{"formula": "CdS2Zn", "sg": "No. 160", "case": "ε_[0001] = -2.4%, uniaxial", "xc": "r2SCAN meta-GGA", "effective mass of electrons [m_0]": 0.18}
{"formula": "C3Ta2Zr", "sg": "No. 12", "case": "C2/m ordering", "xc": "PET-MAD-S 1.6 (machine-learned potential)", "formation energy [eV/atom]": -0.86}
{"formula": "Ba2MnMoO6", "sg": "No. 139", "measured": "Ba2MnMoO6 (Fm-3m): volume = 13.62 Å³/atom (diffraction)", "xc": "GGA-PBE", "remark": "not the ground state", "volume [Å3/atom]": 13.8}
{"formula": "Al2In5N7", "sg": "No. 5", "case": "(001)-plane biaxial strain: -1.6%", "xc": "GFN1-xTB (tight binding)", "E(ε) − E(0) [meV atom⁻¹]": 3.211, "average of the two in-plane principal stresses (tension taken as positive) [GPa]": -2.049}